Calculated properties

| Crystal | Space group | Case | Method | Remark | Result | lab value |
|---|---|---|---|---|---|---|
| W3O8 | Cmmm | biaxially strained by -0.75% in the (001) plane | AM05 | - | electronic DOS in a window of about ±0.4 eV centered on the Fermi energy 0.305 states/eV per atom; strain energy 2.961 meV per atom; mean in-plane normal stress in the tension-positive convention -6.008 GPa | - |
| C14 Laves phase Fe2Nb | P63/mmc | strained +1.5% in shear between [0001] and [1-100] | PBE | - | average distance from each atom to its closest neighbor 2.520 Å; shortest center-to-vertex distance in the Fe coordination polyhedron 2.379 Å; d_max from Fe to its first coordination shell 2.421 Å | - |
| Pb2Ir3Eu5 | I213 | - | PBE+U | - | net magnetic moment μ 3.6 μ_B/atom | - |
| Ti3C2Ge | P63/mmc | uniaxially strained by -1% along [1-100] | PBEsol | - | calculated electronic band gap 0.0 eV | unstrained Ti3C2Ge (MAX phase, P63/mmc): band gap 0 eV (a metal, no gap) |
| Mg5Zn2O7 | R-3m | - | SevenNet-l3i5 (machine-learned potential) | - | bulk modulus B_0 150 GPa | - |
| TaLaO4 | P-4m2 | - | HSEsol | - | calculated smallest direct gap 3.932 eV | - |
| ZnMgO2 | Pmn21 | P = 5 GPa | GW (G0W0 from PBE) | - | calculated electronic band gap 3.7 eV | Mg0.5Zn0.5O (alloy): band gap 4.5 eV (film, metastable solid solution) |
| tungstenite (WS2) | P63/mmc | - | r2SCAN+D3(BJ) | - | calculated smallest direct gap 1.898 eV | smallest direct gap 1.97 eV (roughly, as the A exciton's energy, at an unstated temperature, by spectroscopic ellipsometry, on exfoliated multilayer flakes) |
| SrCaTa2O6 | Amm2 | - | PBE | - | electronic DOS in a window of about ±0.2 eV centered on the Fermi energy 0.251 states/eV per atom | - |
| ScGaN2 | P3m1 | - | PET-OMAD-S (machine-learned potential) | - | heat of formation -1.1 eV/atom | - |
| LaHg5 | P6/mmm | - | PET-OMat-S (machine-learned potential) | doubtful: it relaxed to a cell whose proportions differ from the given one's by over 8%; without LO-TO splitting | ω_max(Γ) 154 cm-1 | - |
| Al2SeS | - | two-dimensional (2D) nanosheet | PBE | - | a-axis lattice constant 3.677 Å; average distance from each atom to its closest neighbor 2.399 Å; thickness t measured between outermost atomic centres 4.823 Å; shortest center-to-vertex distance in the Al coordination polyhedron 2.355 Å; d_max from Al to its first coordination shell 2.592 Å | - |